With r²SCAN, we obtain for a freestanding sheet of ZrSnTe₄ a work function Φ of 5.3 eV.
With PBE+D4, we obtain for NaInO2 (R-3m) (remark: doubtful) a minimum optical phonon frequency ω_min at the Γ point (imaginary modes negative) of 75.60 cm-1.
With GGA-PBEsol, we obtain for tetragonal TiTaNbCo₉ (P4mm) (remark: doubtful: it includes the strain energy of another functional's geometry) a heat of formation of -0.3 eV/atom.
With GGA-PBEsol, we obtain for orthorhombic CoPdGe₂ (Pmn2₁) (-1.5% uniaxial strain along [100]) an electronic density of states near the Fermi level (within about 0.2 eV) of 0.378 states/eV per atom, an elastic strain energy of 0.588 meV per atom and a uniaxial stress (tension positive) of -0.853 GPa.
Calculations on Pb2HfTiO6 (Fm-3m) (-2.4% uniaxial strain along [110]) with r²SCAN (remark: doubtful) yield a me* of 0.85 m₀.
With r²SCAN+D3(BJ), we obtain for TiSn2S4Se2 (P3m1) an atomic volume of 23 A^3/atom.
With GGA-PBE, we obtain for AgAsO3 (C2/c) (+5.4% shear strain between [100] and [010]) a calculated minimum direct energy gap of 0.948 eV.
When unstrained Sn (Fd-3m) is measured, the volume is 34.19 Å³/atom (diffraction). With GGA-PBE, we obtain for α-Sn (-0.8% uniaxial strain along [001]) an atomic volume of 37 A^3/atom.
With PET-OMat-S (machine-learned potential), we obtain for D022 VPd3 (I4/mmm) (+2.4% biaxial strain in the (001) plane, other dimensions held) an elastic strain energy of 17.35 meV per atom and a ⟨σ∥⟩ (tension positive) of 7.128 GPa.
Measurements on unstrained C (diamond, Fd-3m) find a band gap of 5.4 eV (0 K). Calculations on cubic C (Fd3̄m) (-1% biaxial strain in the (111) plane) with GW (G0W0@PBE) yield a calculated energy gap of 5.6 eV.
With LDA, we obtain for Bi2Te3-type In2Te3 (R-3m) an electronic density of states near the Fermi level (within about 0.2 eV) of 0.272 states/eV per atom and a total energy with respect to the Imm2 structure of -19.52 meV per atom.
In the lab, unstrained MnO2 (rutile, P42/mnm) shows an ordered moment of 2.34 μB (for Mn, neutron scattering). With r²SCAN, we obtain for beta-MnO2 (P42/mnm) (-1% biaxial strain in the (001) plane) a maximum atom-resolved spin moment of 2.368 μB.
With rSCAN, we obtain for tetragonal Sr₂TiSnO₆ (P4/mbm) (remark: doubtful: it includes the strain energy of another functional's geometry) an energy relative to the ordered I4/m structure of -2.229 meV per atom.
In experiments on Fe0.625Ni0.375 (alloy) at ambient pressure, the saturation moment per atom is 1.914 μB (2 K, mean moment, mainly fcc). With LDA (VWN), we obtain for orthorhombic Ni₃Fe₅ (Cmm2) (at 12 GPa) a magnetic moment per atom of 1.5 Bohr magnetons per atom.
With SevenNet-l3i5+D3(BJ) (machine-learned potential), we obtain for monoclinic Bi₃Se₄Br (C2/m) (+0.8% uniaxial strain along [010]) an elastic strain energy of 0.260 meV per atom and a uniaxial stress (tension positive) of 0.367 GPa.
Calculations on CaWO4 (I41/a) with GGA-PBE (remark: doubtful) yield a harmonic average of the effective mass of holes over crystal directions of 2.253 m₀.